Within DFT-r2SCAN, Sn2Cd3Se2Te3 (space group Imm2) is found to have a volume per atom of 27.6 Å^3/atom.
MnFePd2Ni4 (space group P4/mmm) (-0.5% biaxial strain in the (001) plane) was studied in PET-OMat-S (machine-learned potential), where its volume per atom equals 12.4 Å^3/atom.
Within DFT-HSE06, KSeO4 (space group P-1) is found to have a volume per atom of 18.2 Å^3/atom.
Experiment gives CuTlS2 (I-42d) a volume of 21.87 Å³/atom (diffraction). CuTlS2 (space group P-4m2) was studied in PBEsol+D3(BJ), where its volume per atom equals 21.1 Å^3/atom.
W5AlN6 (space group P3m1) was studied in HISS+SOC, where its volume per atom equals 11.3 Å^3/atom.
Within r²SCAN+D3(BJ), ordered Ga0.5Al0.5P (space group P63mc) is found to have a volume per atom of 19.4 Å^3/atom.
Within DFT-PBEsol, In2GaAs3 (space group C2/m) is found to have a volume per atom of 21.8 Å^3/atom.
As measured, SnSe2 (P-3m1) has a volume of 25.64 Å³/atom (diffraction). Within r²SCAN+D3(BJ), stannic selenide (space group R-3m) is found to have a volume per atom of 26.3 Å^3/atom.
Within DFT (LDA), Ti2Au2C (space group R-3m) is found to have a volume per atom of 13.9 Å^3/atom.
In the lab, unstrained CdO (Fm-3m) shows a volume of 12.94 Å³/atom (diffraction). Within r²SCAN-L, B1 cadmium monoxide (+2% biaxial strain in the (110) plane) is found to have a volume per atom of 13.6 Å^3/atom.
CoNi3Ge2 (space group P4mm) (+0.8% biaxial strain in the (001) plane) was studied in DFT-r2SCAN, where its volume per atom equals 12.0 Å^3/atom.
ordered Ba0.5Ca0.5Al2O4 (space group Pm) (-2.25% biaxial strain in the (100) plane) was studied in DFT-PBEsol, where its volume per atom equals 10.9 Å^3/atom.